MACE-MPA-0 (machine-learned potential) predicts that Y2Ru2Zn [Immm] has a lowest optical phonon at the zone centre (negative if imaginary) of 70.98 cm⁻¹.

DFT-PBEsol predicts that Mn2Mo [No. 139] (remark: without LO-TO splitting) has a highest zone-center phonon of 208 cm⁻¹.

MS-PBEl predicts that AlAsO4 [No. 82] (+3% equibiaxial strain in (001)) has a computed smallest direct gap of 4.760 eV.

MS2 predicts that AgMgZn4 [No. 174] (remark: doubtful: it includes the strain energy of another functional's geometry) has an energy of mixing from AgZn5 and AgMg5 in the P-62m structure of -20.99 meV/atom.

DFT (r2SCAN) predicts that NaAg2ScCl6 [No. 148] (uniaxial strain ε = -1% along [1-100]) has a computed smallest direct gap of 3.407 eV.

DFT (r2SCAN) gives AuCu3In2 [No. 38] a density of states within about 0.2 eV of the Fermi level of 0.218 states/eV per atom, a Drude plasma energy (mean over directions) of 7.751 eV and a resistivity times mean free path, ρλ (mean over directions) of 10.44 10⁻¹⁶ Ω m².

DFT (r2SCAN) gives hexagonal diamond Si (uniaxial strain ε = -1% along [0001]) a lattice constant a of 3.835 Å, a lattice constant c of 6.272 Å, a density of 2.335 g/cm³, a mean distance to the nearest neighbour of 2.348 Å, a shortest distance from Si to its first shell of neighbours of 2.348 Å and a longest distance from Si to its first shell of neighbours of 2.354 Å. In the lab, unstrained Si (Fd-3m) shows a density of 2.33 g/cm³ (bulk). In the lab, unstrained Si (Si(IV), hexagonal hP4, P63/mmc) shows a = 3.8, c = 6.28 Å (293 K, metastable phase).

HISS gives VTaO5 [C2/c] a volume of 14.6 Å³ per atom. Experimentally, VTaO5 (Pnma) has a volume of 16.19 Å³/atom (diffraction).

DFT-PBEsol predicts that V6PdSi [Pm-3] has a Poisson's ratio (Hill average) of 0.320, a longitudinal speed of sound in a polycrystal of 6.838 km/s, a transverse speed of sound in a polycrystal of 3.517 km/s and an elastic Debye temperature of 498.7 K.

DFT-PBEsol gives cubic Laves phase TiCr2 (uniaxial strain ε = +1% along [111]) a volume of 13.0 Å³ per atom. In experiments on unstrained TiCr2 (P63/mmc), the volume is 14.05 Å³/atom (diffraction).

DFT (r2SCAN) gives Pt6ZnGa [No. 65] a volume of 15.0 Å³ per atom.

SevenNet-l3i5 (machine-learned potential) predicts that Gd2B [R-3m] has a lowest optical phonon at the zone centre (negative if imaginary) of 73.54 cm⁻¹.

WC gives Zr3IrCoNiAl3 [No. 174] a volume of 16.0 Å³ per atom.

DFT (r2SCAN) predicts that Hf4GaSnN2 [No. 187] has a formation energy of -1.15 eV per atom.

hybrid DFT (HSE06) predicts that Ag4Cu4Bi3Sb [No. 215] has a computed band gap of 0.00 eV.

DFT-PBEsol gives Zr2LiS4 [No. 10] a density of 3.826 g/cm³, a mean distance to the nearest neighbour of 2.566 Å, a lattice constant a of 6.162 Å, a lattice constant b of 3.563 Å, a lattice constant c of 6.279 Å and a β of the conventional cell of 90.24 °.